rev-vdW-DF2 gives triclinic Ge1 S2 Sn1 [P1, No. 1] a volume of 22.8 Å³ per atom.

PBE+D3(BJ) predicts that trigonal S8 Se2 Sn4 Ti1 [P3m1, No. 156] has a volume of 22.3 Å³ per atom.

DFT-PBE predicts that cubic Ga1 Mn1 Os1 Pt1 [F-43m, No. 216] (remark: not the ground state) has a volume of 14.3 Å³ per atom.

PET-MAD-S 1.6 (machine-learned potential) gives trigonal Bi1 Sb1 Te1 [P3m1, No. 156] (+3% strain applied along the [1-100] axis) a volume of 34.6 Å³ per atom.

Experimentally, Pb (Fm-3m) has a volume of 30.33 Å³/atom (diffraction). DFT-PBE gives face-centered cubic lead a volume of 31.8 Å³ per atom.

PET-MAD-S 1.6 (machine-learned potential) predicts that tetragonal Hf4 N5 Zr1 [I4/mmm, No. 139] (biaxial ε∥ = +2%, (001) plane) has a volume of 12.1 Å³ per atom.

DFT-PBEsol gives orthorhombic Hf1 O6 Pb2 Zr1 [Pmm2, No. 25] (biaxial ε∥ = -1%, (001) plane) a volume of 14.1 Å³ per atom.

SevenNet-0 (machine-learned potential) gives orthorhombic Fe1 Na2 O3 [Cmc2_1, No. 36] (biaxial ε∥ = +0.5%, (001) plane) a volume of 14.7 Å³ per atom.

DFT-r2SCAN predicts that tetragonal Cr2 Fe1 N1 Ru1 [P4/mmm, No. 123] has a volume of 10.6 Å³ per atom.

DFT-PBE predicts that trigonal Al4 B1 N6 Y1 [P3m1, No. 156] (at 12 gigapascals) has a volume of 10.4 Å³ per atom.

AM05 predicts that rhombohedral C2 Ge5 Si1 [R3m, No. 160] has a volume of 17.0 Å³ per atom.

DFT (LDA) gives Ta3VO10 [Pm] (at 12 GPa) a volume of 11.7 Å³ per atom.

Measurements on GeTe (Fm-3m) find a volume of 27.27 Å³/atom (diffraction). DFT-PBE predicts that cubic germanium telluride has a volume of 27.2 Å³ per atom.

MACE-MPA-0 (machine-learned potential) predicts that tetragonal Al1 La2 O6 Sc1 [P4/mmm, No. 123] has a volume of 12.2 Å³ per atom.

MACE-MPA-0 (machine-learned potential) gives rhombohedral C1 Mo1 N1 Nb1 [R3m, No. 160] (at 12 gigapascals) a volume of 10.3 Å³ per atom.

DFT-PBE gives monoclinic O6 Pb1 Sr1 Zr2 [Cm, No. 8] a volume of 14.9 Å³ per atom.

DFT-PBEsol gives orthorhombic perovskite barium zirconium sulfide a volume of 24.4 Å³ per atom.

In experiments on B2 Mo5 Si1 (I4/mcm) at ambient pressure, the volume is 12.46 Å³/atom (diffraction). DFT-PBEsol predicts that tetragonal B2 Mo5 Si1 [I4/mcm, No. 140] (at 10 gigapascals) has a volume of 12.0 Å³ per atom.

Measurements on ZnS (P63mc) find a volume of 19.76 Å³/atom (10-layer polytype, diffraction). PET-MAD-S 1.6 (machine-learned potential) predicts that 10H-zinc sulphide [P6_3mc, No. 186] has a volume of 19.6 Å³ per atom.

In experiments on SiO2 (P3221), the volume is 12.56 Å³/atom (diffraction). DFT-r2SCAN gives hexagonal silica (SiO2) [P6_322, No. 182] a volume of 15.7 Å³ per atom.

PET-MAD-S 1.6 (machine-learned potential) predicts that tetragonal Ag4 Mg3 Sc1 [P4/mmm, No. 123] (P4/mmm atomic arrangement with 33% mixed pairs) has a volume of 18.6 Å³ per atom.

When unstrained As2 Hg1 O6 (P-31m) is measured, the volume is 11.28 Å³/atom (293 K, diffraction). DFT-PBE predicts that trigonal As2 Hg1 O6 [P-31m, No. 162] (biaxial ε∥ = +1.5%, (0001) plane) has a volume of 12.4 Å³ per atom.

DFT-PBE gives rhombohedral calcium nitride fluoride (Ca2NF) [R-3m, No. 166] a volume of 15.8 Å³ per atom.

Experimentally, Bi2Al4O9 (Pbam) has a volume of 11.91 Å³/atom (diffraction). DFT-PBEsol predicts that mullite-type Bi2Al4O9 has a volume of 11.9 Å³ per atom.

DFT-PBEsol gives monoclinic Cu7 In1 O4 [C2/m, No. 12] (biaxial ε∥ = -2%, (100) plane) a volume of 13.9 Å³ per atom.

MACE-MPA-0 (machine-learned potential) predicts that SbAlO3 [R-3c] has a volume of 11.0 Å³ per atom.

DFT-PBE predicts that TiMoN [I41md] has a volume of 12.2 Å³ per atom.

When CsPbI3 (Pnma) is measured, the volume is 47.46 Å³/atom (295 K, diffraction). DFT-PBEsol gives α-cesium lead triiodide [Pm-3m, No. 221] a volume of 49.1 Å³ per atom.

DFT-PBEsol gives tetragonal GST124 (GeSb2Te4) [I-4m2, No. 119] a volume of 30.7 Å³ per atom.

DFT-PBE gives tetragonal Al1 As4 Ga1 In2 [P-42m, No. 111] a volume of 26.5 Å³ per atom.

PET-OMat-S (machine-learned potential) predicts that tetragonal Hf1 Pt1 Ru1 Si2 [I-4m2, No. 119] has a volume of 15.7 Å³ per atom.

MACE-MPA-0 (machine-learned potential) predicts that tetragonal O6 Sn1 Sr2 Zr1 [I4/m, No. 87] (biaxial ε∥ = -0.75%, (100) plane) has a volume of 13.9 Å³ per atom.